At the Boltzmann equation in r2SCAN, with Be's mass set to 37.2 level, CuBe2BS4 (I-42m) (temperature: 300, mass of: Be, mass: 37.2) shows an orientation-averaged phonon thermal conductivity at 300 K from the Boltzmann transport equation using r²SCAN and a modified mass for one element of 18.65 W m⁻¹ K⁻¹, a phonon thermal conductivity κ_ph in the highest-κ direction at 300 K, from the Boltzmann equation with r2SCAN and a modified mass for one element of 20.51 W m⁻¹ K⁻¹, a lowest directional κ_L at 300 K (r2SCAN, phonon BTE, mass of one element altered) of 17.73 W m⁻¹ K⁻¹, a lattice thermal conductivity anisotropy κ_max/κ_min at 300 K with one element's mass changed (BTE, r2SCAN) of 1.16, a r2SCAN BTE isotope-pure κ_ph at T = 300 K, averaged over directions, with one element assigned a different mass of 18.89 W m⁻¹ K⁻¹ and a r²SCAN BTE mode-averaged phonon linewidth normalized by frequency at 300 K with mass substitution on one element of 1.03 %.

At the HSE06 level, RuAsSe (P-1) shows a calculated smallest valence-to-conduction band separation at the same k-point of 1.83 eV.

Experiment gives MoTe2 (P21/m) a formation enthalpy of -84 kJ/mol (powder, 298.15 K, quoted from O'Hare and Hope). According to optB86b-vdW, 2H-MoTe2 (P6_3/mmc) has an enthalpy of formation of -0.25 eV per atom.

At the r2SCAN level, Li3AlAs2 (I-42d) shows a total magnetic moment per atom of 0.00 μB per atom.

According to r2SCAN+rVV10, the (10-13) surface of CuInP2Se6 (P-31c) (remark: perhaps lowered by a distortion) has a surface energy γ of 0.33 J m-2.

According to Boltzmann equation in PBEsol, AcTaO4 (P21/c) (temperature: 600) has a mean relative phonon linewidth at 600 K (BTE, PBEsol) of 9.00 %.

According to r2SCAN+rVV10, GaAs5 (Pna2_1) has an enthalpy of formation of -0.05 eV per atom.

According to r2SCAN, Be4B6O12S (R3c) has an ε_elec from r2SCAN of 3.26.